{"formula": "h-N3W2", "xc": "r2SCAN+rVV10", "lattice constant a [Å]": 2.889, "lattice constant c [Å]": 15.38, "expt.": "a = 2.89, c = 15.286 Å"}
{"formula": "Ag9Cu", "sg": "P4/m", "xc": "r2SCAN meta-GGA", "lattice constant a [Å]": 6.435, "lattice constant c [Å]": 4.041, "density [g/cm³]": 10.27, "mean distance to the nearest neighbour [Å]": 2.831, "shortest distance between two atoms [Å]": 2.816}
{"formula": "Ni3Ti-type Pt3Ti", "case": "Sn(Ti) (site 2 of 2), sublattice concentration 1/8", "xc": "r2SCAN meta-GGA", "lattice constant a [Å]": 5.569, "lattice constant c [Å]": 9.075, "mean distance from the doped site to its 12 nearest neighbours [Å]": 2.821, "change in volume per atom [%]": 1.060}
{"formula": "Ge2Ni2Sc", "sg": "I4/mmm", "xc": "r2SCAN meta-GGA", "lattice constant a [Å]": 3.895, "lattice constant c [Å]": 9.811}
{"formula": "AlV3Zr2", "sg": "R-3m", "case": "Mo(Zr), 12.5% Mo doping", "xc": "r2SCAN meta-GGA", "lattice constant a [Å]": 5.044, "lattice constant c [Å]": 13.50, "mean distance from the doped site to its 16 nearest neighbours [Å]": 3.024, "change in volume per atom [%]": -2.156}
{"formula": "MgSb4Te7", "sg": "P-3m1", "xc": "r2SCAN+D3(BJ)", "lattice constant a [Å]": 4.278, "lattice constant c [Å]": 24.02}
{"formula": "monoclinic O4SiSr2", "case": "Mg(Si), sublattice concentration 1/4", "xc": "HSE06 hybrid DFT", "lattice constant a [Å]": 5.757, "lattice constant b [Å]": 7.230, "lattice constant c [Å]": 10.96, "mean distance from the doped site to its 4 nearest neighbours [Å]": 1.909, "change in volume per atom [%]": 3.955}
{"formula": "AsPd6Sn", "sg": "C2/m", "xc": "DFT (PBEsol)", "lattice constant a [Å]": 7.679, "lattice constant b [Å]": 4.443, "lattice constant c [Å]": 7.611, "density [g/cm³]": 11.31, "mean distance to the nearest neighbour [Å]": 2.606, "mean distance from Sn to its 14 nearest neighbours [Å]": 2.901}
{"formula": "ScZrRuIr", "sg": "F-43m", "case": "Nb substituting for Sc, 1 in 8", "xc": "r2SCAN meta-GGA", "lattice constant a [Å]": 6.474, "mean distance from the doped site to its 8 nearest neighbours [Å]": 2.758, "change in volume per atom [%]": -0.218}
{"formula": "anticotunnite Mg2Si", "case": "Ga(Si), sublattice concentration 1/16", "xc": "r2SCAN meta-GGA", "lattice constant a [Å]": 7.003, "lattice constant b [Å]": 4.187, "lattice constant c [Å]": 8.017, "mean distance from the doped site to its 9 nearest neighbours [Å]": 2.834, "change in volume per atom [%]": 0.230}
{"formula": "LaPt5Sb", "sg": "P-1", "xc": "r2SCAN meta-GGA", "lattice constant a [Å]": 5.403, "lattice constant b [Å]": 5.404, "lattice constant c [Å]": 10.87}
{"formula": "PbCdSeTe", "sg": "R3m", "xc": "DFT (PBEsol)", "lattice constant a [Å]": 4.429, "lattice constant c [Å]": 22.82}
{"formula": "Ga5MnZr", "sg": "P4/mmm", "case": "Na(Zr), sublattice concentration 1/4", "xc": "DFT (PBEsol)", "lattice constant a [Å]": 4.115, "lattice constant c [Å]": 6.691, "mean distance from the doped site to its 12 nearest neighbours [Å]": 2.889, "change in volume per atom [%]": 1.388}
{"formula": "HgMg3S6Zn2", "sg": "Cm", "case": "Au(Mg) (site 2 of 3), sublattice concentration 1/9", "xc": "r2SCAN meta-GGA", "lattice constant a [Å]": 14.82, "lattice constant b [Å]": 3.917, "lattice constant c [Å]": 9.493, "mean distance from the doped site to its 4 nearest neighbours [Å]": 2.546, "change in volume per atom [%]": 0.147}
{"formula": "MoP", "sg": "P3m1", "case": "Hf(Mo), sublattice concentration 1/18", "xc": "r2SCAN meta-GGA", "lattice constant a [Å]": 3.249, "lattice constant c [Å]": 3.194, "mean distance from the doped site to its 6 nearest neighbours [Å]": 2.524, "change in volume per atom [%]": 1.230}
{"formula": "Al2CaPdPt", "sg": "P4/nmm", "xc": "r2SCAN meta-GGA", "lattice constant a [Å]": 4.335, "lattice constant c [Å]": 9.980}
{"formula": "Pt3Se8Ta", "sg": "P-3m1", "xc": "r2SCAN+D3(BJ)", "lattice constant a [Å]": 3.663, "lattice constant c [Å]": 22.62}
{"formula": "Co7Ge6Hf4", "sg": "Im-3m", "case": "Pb(Ge), sublattice concentration 1/12", "xc": "r2SCAN meta-GGA", "lattice constant a [Å]": 7.833, "mean distance from the doped site to its 5 nearest neighbours [Å]": 2.598, "change in volume per atom [%]": 2.101}
{"formula": "ordered Cs0.5K0.5Te0.5Se0.5", "sg": "P3m1", "xc": "r2SCAN meta-GGA", "lattice constant a [Å]": 5.571, "lattice constant c [Å]": 6.673, "density [g/cm³]": 3.504, "mean distance to the nearest neighbour [Å]": 3.090, "mean distance from Te to its nearest neighbour [Å]": 2.604}
{"formula": "O7P2Pd2", "sg": "C2/c", "case": "Au(Pd) (site 2 of 2), sublattice concentration 1/8", "xc": "HSE06 hybrid DFT", "lattice constant a [Å]": 13.25, "lattice constant b [Å]": 5.446, "lattice constant c [Å]": 8.107, "mean distance from the doped site to its 4 nearest neighbours [Å]": 2.149, "change in volume per atom [%]": 1.447}
{"formula": "BaGe2NiSn", "sg": "I4mm", "case": "Co(Ni), sublattice concentration 1/5", "xc": "r2SCAN meta-GGA", "lattice constant a [Å]": 4.616, "lattice constant c [Å]": 10.36, "mean distance from the doped site to its 5 nearest neighbours [Å]": 2.447, "change in volume per atom [%]": -0.180}
{"formula": "ordered SnMoS3.5Te0.5", "sg": "Cm", "case": "Se(S) (site 4 of 5), sublattice concentration 1/28", "xc": "r2SCAN meta-GGA", "lattice constant a [Å]": 12.84, "lattice constant b [Å]": 7.018, "lattice constant c [Å]": 7.576, "mean distance from the doped site to its 2 nearest neighbours [Å]": 2.486, "change in volume per atom [%]": 0.465}
{"formula": "AlBa2LiS4", "sg": "P21/m", "case": "Cl(S) (site 1 of 3), sublattice concentration 1/16", "xc": "r2SCAN meta-GGA", "lattice constant a [Å]": 7.275, "lattice constant b [Å]": 6.982, "lattice constant c [Å]": 8.223, "mean distance from the doped site to its 2 nearest neighbours [Å]": 2.602, "change in volume per atom [%]": 0.201}
{"formula": "Co2CrNi9", "sg": "P4/mmm", "case": "W(Cr), sublattice concentration 1/4", "xc": "DFT (PBEsol)", "lattice constant a [Å]": 3.480, "lattice constant c [Å]": 10.48, "mean distance from the doped site to its 12 nearest neighbours [Å]": 2.488, "change in volume per atom [%]": 0.891}
{"formula": "ordered BiSb2O4Br0.5Cl0.5", "sg": "I4/mmm", "xc": "r2SCAN meta-GGA", "lattice constant a [Å]": 5.421, "lattice constant c [Å]": 18.17, "density [g/cm³]": 7.143, "mean distance to the nearest neighbour [Å]": 2.353, "mean distance from Bi to its 8 nearest neighbours [Å]": 2.450}
{"formula": "Li2CaZrAs4", "sg": "P4mm", "xc": "r2SCAN meta-GGA", "lattice constant a [Å]": 3.797, "lattice constant c [Å]": 10.59}
{"formula": "C2LiLuO6", "sg": "R-3", "case": "In(Lu), sublattice concentration 1/4", "xc": "r2SCAN meta-GGA", "lattice constant a [Å]": 4.782, "mean distance from the doped site to its 6 nearest neighbours [Å]": 2.179, "change in volume per atom [%]": -1.140}
{"formula": "Pt6Zn5Zr", "sg": "C2/m", "xc": "r2SCAN meta-GGA", "lattice constant a [Å]": 4.076, "lattice constant b [Å]": 12.12, "lattice constant c [Å]": 7.227}
{"formula": "CrMo2N2Ta", "sg": "P4mm", "case": "W(Ta), sublattice concentration 1/4", "xc": "DFT (PBEsol)", "lattice constant a [Å]": 3.015, "lattice constant c [Å]": 7.582, "mean distance from the doped site to its 5 nearest neighbours [Å]": 2.136, "change in volume per atom [%]": -0.657}
{"formula": "ordered Ga0.875Al0.125P0.875As0.125", "sg": "Cm", "xc": "r2SCAN meta-GGA", "lattice constant a [Å]": 25.40, "lattice constant b [Å]": 3.877, "lattice constant c [Å]": 6.715}
{"formula": "Ag2O4SiZn", "sg": "Pc", "case": "Ru(Ag) (site 2 of 2), 25% Ru doping", "xc": "r2SCAN meta-GGA", "lattice constant a [Å]": 5.370, "lattice constant b [Å]": 5.870, "lattice constant c [Å]": 7.999, "mean distance from the doped site to its 4 nearest neighbours [Å]": 2.201, "change in volume per atom [%]": -2.252}
{"formula": "ordered Ba0.5Sr0.5MgSi", "sg": "P4mm", "xc": "r2SCAN meta-GGA", "lattice constant a [Å]": 4.592, "lattice constant c [Å]": 7.718}